Simulation summary

crystal & space group & system & theory & remark & result & experimental value \\
\hline
CsY$_2$CAs & P4mm, No. 99 & ε$_{biax}$ = -1% in the (001) plane & PBE & - & lattice parameter a 4.748 Å; length of lattice vector c 7.671 Å; ρ$_{calc}$ 3.818 g/cm³; mean NN distance 2.727 Å; min. Cs–1NN distance 3.420 Å; longest Cs–neighbour distance in the first coordination sphere 3.420 Å & - \\
ordered Ba$_{0.5}$Sr$_{0.5}$TiO$_3$ & Amm2, No. 38 & - & PBE & - & lattice parameter a 3.958 Å; b-axis lattice constant 7.919 Å; length of lattice vector c 8.254 Å; ρ$_{calc}$ 5.349 g/cm³; mean NN distance 2.074 Å; min. Ba–1NN distance 2.774 Å & - \\
ordered Mg$_{0.25}$Zn$_{0.75}$O & P3m1, No. 156 & ε$_{biax}$ = +2% in the (0001) plane & PBEsol & - & lattice parameter a 3.316 Å; length of lattice vector c 10.13 Å; ρ$_{calc}$ 4.895 g/cm³; mean NN distance 1.988 Å; min. Mg–1NN distance 1.980 Å; longest Mg–neighbour distance in the first coordination sphere 1.995 Å & - \\
Al$_2$CS & R$\bar{3}$m, No. 166 & under uniaxial strain of -0.5% in the [1$\bar{1}$00] direction & PBE & - & lattice parameter a 3.195 Å; length of lattice vector c 16.48 Å; ρ$_{calc}$ 3.342 g/cm³; mean NN distance 2.211 Å; min. Al–1NN distance 2.110 Å; longest Al–neighbour distance in the first coordination sphere 2.120 Å & - \\
ordered Sc$_{0.25}$Al$_{0.75}$N & Pm$\bar{3}$m, No. 221 & - & PBE & - & lattice parameter a 4.216 Å; ρ$_{calc}$ 4.032 g/cm³; mean NN distance 2.108 Å; min. Sc–1NN distance 2.108 Å; longest Sc–neighbour distance in the first coordination sphere 2.108 Å & - \\
ordered NaCrP$_{0.25}$As$_{0.75}$ & Pmm2, No. 25 & under uniaxial strain of +0.8% in the [001] direction & PBEsol & - & lattice parameter a 4.031 Å; b-axis lattice constant 8.063 Å; length of lattice vector c 6.829 Å; ρ$_{calc}$ 4.158 g/cm³; mean NN distance 2.601 Å; min. Na–1NN distance 3.049 Å & - \\
ordered Hf$_{0.125}$Ti$_{0.875}$Si & Fmmm, No. 69 & ε$_{biax}$ = +3% in the (100) plane & r²SCAN & - & lattice parameter a 7.166 Å; b-axis lattice constant 8.776 Å; length of lattice vector c 15.59 Å; ρ$_{calc}$ 5.000 g/cm³; mean NN distance 2.630 Å; min. Ti–1NN distance 2.594 Å & - \\
Sr$_2$TiMnO$_6$ & P4/mmm, No. 123 & at p = 4 GPa & PBEsol & not the ground state & lattice parameter a 3.825 Å; length of lattice vector c 7.592 Å; ρ$_{calc}$ 5.592 g/cm³; mean NN distance 2.045 Å; min. Ti–1NN distance 1.912 Å; longest Ti–neighbour distance in the first coordination sphere 1.943 Å & - \\
Ti3Sn & Cmcm & - & PBE & - & lattice parameter a 5.772 Å; b-axis lattice constant 10.50 Å; length of lattice vector c 4.746 Å; ρ$_{calc}$ 6.056 g/cm³; mean NN distance 2.835 Å; min. Ti–1NN distance 2.785 Å & a = 5.87, b = 10.37, c = 4.76 Å (93 K, powder X-ray diffraction, on the paper's own axes); Ti3Sn (P63/mmc): density 6 g/cm³ \\
ordered AlP$_{0.2}$As$_{0.8}$ & R3m, No. 160 & ε$_{biax}$ = +1% in the (0001) plane & PBE & - & lattice parameter a 4.061 Å; length of lattice vector c 49.00 Å; ρ$_{calc}$ 3.314 g/cm³; mean NN distance 2.460 Å; min. P–1NN distance 2.389 Å; longest P–neighbour distance in the first coordination sphere 2.453 Å & - \\
KMo$_2$AgC$_2$ & P$\bar{6}$m2, No. 187 & under uniaxial strain of +0.75% in the [0001] direction & PBE & - & lattice parameter a 3.152 Å; length of lattice vector c 11.04 Å; ρ$_{calc}$ 6.343 g/cm³; mean NN distance 2.327 Å; min. K–1NN distance 2.917 Å; longest K–neighbour distance in the first coordination sphere 3.152 Å & - \\
Gd2GaSbO7 & Imma & - & PBE+U & - & lattice parameter a 7.281 Å; b-axis lattice constant 7.426 Å; length of lattice vector c 10.38 Å & - \\
ordered InSe$_{0.5}$S$_{0.5}$ & R3m, No. 160 & at p = 2 GPa & PBE+D3(BJ) & - & lattice parameter a 3.895 Å; length of lattice vector c 23.74 Å; ρ$_{calc}$ 5.441 g/cm³; mean NN distance 2.571 Å; min. S–1NN distance 2.529 Å; longest S–neighbour distance in the first coordination sphere 2.529 Å & - \\
ScCuMn$_2$S$_4$ & P4/mmm, No. 123 & - & PBE & - & lattice parameter a 4.386 Å; length of lattice vector c 6.708 Å; ρ$_{calc}$ 4.461 g/cm³; mean NN distance 2.347 Å; min. Sc–1NN distance 2.761 Å; longest Sc–neighbour distance in the first coordination sphere 2.761 Å & - \\
Ag$_2$Cu$_2$OS & Cmm2, No. 35 & under uniaxial strain of -3% in the [100] direction & PBE & - & lattice parameter a 6.111 Å; b-axis lattice constant 7.745 Å; length of lattice vector c 4.824 Å; ρ$_{calc}$ 5.686 g/cm³; mean NN distance 1.991 Å; min. S–1NN distance 2.118 Å & - \\
In$_5$N$_2$P$_3$ & Cm, No. 8 & - & r²SCAN & - & lattice parameter a 6.778 Å; b-axis lattice constant 3.913 Å; length of lattice vector c 16.34 Å; ρ$_{calc}$ 5.379 g/cm³; mean NN distance 2.326 Å; interaxial angle β in the conventional cell 97.94 degrees & - \\
In4NPAs2 & Pm & -2.4% uniaxial strain along [010] & PBE & - & lattice parameter a 6.779 Å; b-axis lattice constant 4.017 Å; length of lattice vector c 7.242 Å; ρ$_{calc}$ 5.508 g/cm³; mean NN distance 2.409 Å; min. In–1NN distance 2.210 Å & - \\
NiSi & Pmmn, No. 59 & under uniaxial strain of +1.5% in the [010] direction & PBEsol & - & lattice parameter a 2.924 Å; b-axis lattice constant 3.313 Å; length of lattice vector c 4.675 Å; ρ$_{calc}$ 6.365 g/cm³; mean NN distance 2.332 Å; min. Si–1NN distance 2.332 Å & NiSi (Pmmn): a = 3.021 Å (synchrotron powder XRD, on the paper's own axes); unstrained NiSi (Pnma): density 5.927 g/cm³ (X-ray) \\
GaAl$_5$P$_3$As$_3$ & P3m1, No. 156 & - & r²SCAN & - & lattice parameter a 3.942 Å; length of lattice vector c 19.31 Å; ρ$_{calc}$ 3.338 g/cm³; mean NN distance 2.396 Å; min. Al–1NN distance 2.368 Å; longest Al–neighbour distance in the first coordination sphere 2.456 Å & - \\
V$_2$IrIn$_3$ & P6$_3$/mmc, No. 194 & - & PBE & - & lattice parameter a 5.727 Å; length of lattice vector c 8.220 Å & - \\
PbSn$_4$Te$_5$ & I4/mmm, No. 139 & - & PBEsol & - & lattice parameter a 4.473 Å; length of lattice vector c 31.59 Å; ρ$_{calc}$ 6.934 g/cm³; mean NN distance 3.140 Å & - \\
ideal beta-cristobalite GeO$_2$ & Fd$\bar{3}$m, No. 227 & - & PBE & - & lattice parameter a 7.967 Å; ρ$_{calc}$ 2.749 g/cm³; mean NN distance 1.725 Å & GeO2 (phase not stated): density 4.25 g/cm³ \\
AlHf2VO8 & I-4 & +1.2% biaxial strain in the (001) plane & PBE & - & lattice parameter a 4.968 Å; length of lattice vector c 10.38 Å; ρ$_{calc}$ 7.299 g/cm³; mean NN distance 1.859 Å; min. V–1NN distance 1.757 Å; longest V–neighbour distance in the first coordination sphere 1.757 Å & - \\
MgEu$_2$CdP$_3$ & C2/m, No. 12 & - & PBE+U & - & lattice parameter a 16.05 Å; b-axis lattice constant 4.320 Å; length of lattice vector c 12.00 Å; interaxial angle β in the conventional cell 126.5 degrees & - \\